Computed values

## Cd4CaO5 in I4/m
DFT (r2SCAN) results
net magnetization: 0.0 Bohr magnetons per atom

## Ru3Si in P21/m
DFT (r2SCAN) results
remark: the magnetic order is undecided
net magnetization: 0.0 Bohr magnetons per atom

## NiSiO4 in P1
r²SCAN+U results
net magnetization: 0.1 Bohr magnetons per atom

## PdLiNaSe2 in Cmc21
r²SCAN+rVV10 results
net magnetization: 0.0 Bohr magnetons per atom

## TaHf4BC4 in I4/m
DFT (r2SCAN) results
net magnetization: 0.0 Bohr magnetons per atom

## GaInFeYN4 in P1
DFT (r2SCAN) results
net magnetization: 0.0 Bohr magnetons per atom

## Cu2PF in P6/mmm
r²SCAN+rVV10 results
net magnetization: 0.0 Bohr magnetons per atom

## ZrY4Si in P4mm
DFT (r2SCAN) results
net magnetization: 0.0 Bohr magnetons per atom

## Fe6TaHf in P-6m2
DFT (r2SCAN) results
net magnetization: 1.6 Bohr magnetons per atom

## Au5Ru3 in Pmn21
DFT (r2SCAN) results
net magnetization: 0.0 Bohr magnetons per atom

## PdGa2O5 in Pnnm
DFT (r2SCAN) results
net magnetization: 0.0 Bohr magnetons per atom

## Zr7B3 in P-3m1
DFT (r2SCAN) results
net magnetization: 0.0 Bohr magnetons per atom

## MnTi4C3 in P63/mmc
DFT (r2SCAN) results
net magnetization: 0.0 Bohr magnetons per atom

## NbLuO3 in Pbca
r²SCAN+rVV10 results
net magnetization: 0.0 Bohr magnetons per atom

## silicon telluride in R-3
rev-vdW-DF2 results
net magnetization: 0.0 Bohr magnetons per atom

## Y2Ti3B2 in P63/mmc
DFT (r2SCAN) results
net magnetization: 0.0 Bohr magnetons per atom

## Ga4ZnMnTi2 in P4/mmm
DFT-PBEsol results
net magnetization: 0.0 Bohr magnetons per atom

## Cu5Ca2N3 in P1
DFT (r2SCAN) results
remark: the magnetic order is undecided
net magnetization: 0.0 Bohr magnetons per atom

## Cs5Ge2TeS6 in P-1
DFT (r2SCAN) results
net magnetization: 0.0 Bohr magnetons per atom

## TaCrScO7 in Fdd2
r²SCAN+rVV10 results
net magnetization: 0.0 Bohr magnetons per atom

## Bi2Pb2Pd5CoSe4 in P2/m
DFT (r2SCAN) results
net magnetization: 0.0 Bohr magnetons per atom

## FeNi4 in I4/m
DFT (r2SCAN) results
net magnetization: 1.2 Bohr magnetons per atom
lab value: Fe0.2Ni0.8 (alloy, Fm-3m): saturation moment per atom = 1.06 μB (magnetization below 5 K)

## Al4InAs5 in C2
r²SCAN+rVV10 results
net magnetization: 0.0 Bohr magnetons per atom

## MoTi3N5 in C2/m
DFT (r2SCAN) results
remark: the magnetic order is undecided
net magnetization: 0.0 Bohr magnetons per atom